{"compound": "K3Pr2YS6", "space_group": "C2/m, no. 12", "method": "DFT-PBEsol", "net spin moment [μB per atom]": 0.33}
{"compound": "Sr2GeO4", "space_group": "Ama2", "system": "-3% biaxial strain in the (010) plane", "method": "rigid-ion Morse (force field)", "elastic strain energy [meV/atom]": 6.059, "mean in-plane stress σ_∥ (positive = tensile) [GPa]": -1.839}
{"compound": "Pt3Ge2", "space_group": "Cmcm, no. 63", "method": "HISS", "mean atomic volume [Å^3/atom]": 15.8, "measured": "Pt3Ge2 (Pnma): volume = 15.83 Å³/atom (diffraction)"}
{"compound": "ordered AlAs0.2Sb0.8", "space_group": "I-4m2, no. 119", "method": "DFT-PBEsol", "remark": "without LO-TO splitting", "ω_max(Γ) [cm^-1]": 343}
{"compound": "ordered Mg1.5Zn0.5SiO4", "space_group": "R-3m, no. 166", "method": "DFT-r2SCAN", "mass per unit volume [g/cm³]": 4.056, "avg. NN distance r_NN [Å]": 1.778, "lattice constant a [Å]": 5.736, "lattice constant c [Å]": 13.90, "average Si-site bond length (4 nearest neighbors) [Å]": 1.662}
{"compound": "Hg2Mg4S3Se3", "space_group": "P3m1, no. 156", "method": "GW (G₀W₀@r2SCAN)", "computed minimum direct band gap [eV]": 1.945}
{"compound": "gamma-titanium aluminide", "system": "-2% uniaxial deformation along [001]", "method": "BEEF-vdW", "mean atomic volume [Å^3/atom]": 16.1}
{"compound": "CdB2C2", "space_group": "Pnnm, no. 58", "method": "SOGGA", "formation enthalpy [eV atom⁻¹]": 0.34}
{"compound": "La2Ag2O5", "space_group": "C2/m, no. 12", "system": "at p = 8 GPa", "method": "DFT-PBEsol", "computed VBM–CBM gap [eV]": 0.00}
{"compound": "ordered PbS0.8Se0.2", "space_group": "C2/m, no. 12", "method": "PET-OMat-S (machine-learned potential)", "K_0 [GPa]": 49}
{"compound": "RbScTe2", "space_group": "P63/mmc", "method": "DFT (LDA)", "formation enthalpy [eV atom⁻¹]": -1.27}
{"compound": "Sc2Ga", "space_group": "I4/mmm", "method": "AM05", "mean atomic volume [Å^3/atom]": 20.2}
{"compound": "Ba3Be3AsP2H3", "space_group": "R3", "method": "DFT-r2SCAN", "electron effective mass [m₀]": 0.85}
{"compound": "Mg3Ga", "space_group": "Pm-3m, no. 221", "method": "PET-OMAD-S (machine-learned potential)", "G_VRH [GPa]": 21.19, "E_Hill [GPa]": 54.12, "stiffness matrix element C11 [GPa]": 63.22, "stiffness matrix element C12 [GPa]": 29.04, "stiffness matrix element C44 [GPa]": 24.47, "ν_VRH": 0.277}
{"compound": "GeSi2", "space_group": "Imma", "system": "-0.5% uniaxial strain along [010]", "method": "PET-OMat-S (machine-learned potential)", "average lattice thermal conductivity at 300 K [W/m·K]": 49.37, "isotropic average of the lattice thermal conductivity tensor at 300 K in the absence of isotopic disorder [W/m·K]": 55.17}
{"compound": "ordered In0.5Ga0.25Al0.25P", "space_group": "P-4m2, no. 115", "method": "DFT-r2SCAN", "formation enthalpy [eV atom⁻¹]": -0.48}